{"compound": "orthorhombic Mg3HgO4", "space_group": "Cmmm, #65", "method": "DFT-PBE", "minimum optical phonon frequency ω_min at the Γ point (imaginary modes negative) [1/cm]": 94.70}
{"compound": "monoclinic RuCoNi2Si8", "space_group": "P2/m, #10", "system": "-4.5% biaxial strain in the (001) plane", "method": "DFT-PBEsol", "DOS near E_F (about ±0.4 eV) [states/eV per atom]": 0.289}
{"compound": "tetragonal LiCuCl2", "space_group": "P4/mmm, #123", "method": "PBEsol+D3(BJ)", "computed bandgap [eV]": 0.55}
{"compound": "tetragonal Li2TaNbSe6", "space_group": "P4/m, #83", "method": "DFT-PBEsol", "cell volume per atom [Å³/atom]": 22.3}
{"compound": "trigonal praseodymium oxyselenide", "space_group": "P-3m1, #164", "method": "DFT-PBEsol", "cell volume per atom [Å³/atom]": 18.4, "experimental value": "volume 19.57 Å³/atom (diffraction)"}
{"compound": "4H-carborundum", "system": "+1.2% biaxial strain in the (0001) plane", "method": "DFT-PBE", "cell volume per atom [Å³/atom]": 10.7, "experimental value": "unstrained SiC (R3m): volume 10.35 Å³/atom (diffraction)"}
{"compound": "rhombohedral InAl4P5", "space_group": "R3m, #160", "method": "DFT-PBE", "remark": "without LO-TO splitting", "maximum zone-center phonon frequency (no LO-TO splitting) [1/cm]": 458}
{"compound": "A15 Zr3Au", "space_group": "Pm-3n", "method": "DFT-r2SCAN", "DOS near E_F (about ±0.2 eV) [states/eV per atom]": 0.895}
{"compound": "trigonal In2AuSn", "space_group": "P3m1, #156", "method": "DFT-PBE", "cell volume per atom [Å³/atom]": 25.9}
{"compound": "cubic rubidium germanium triiodide", "space_group": "Pm-3m, #221", "method": "GW (G0W0 from PBE)", "computed direct gap E_g,dir [eV]": 1.061}
{"compound": "PdNiSi", "space_group": "P-62m", "method": "DFT-PBE", "DOS near E_F (about ±0.2 eV) [states/eV per atom]": 0.238}
{"compound": "PbGe3", "space_group": "P3m1", "method": "PET-MAD-S 1.6 (machine-learned potential)", "compression modulus [GPa]": 51}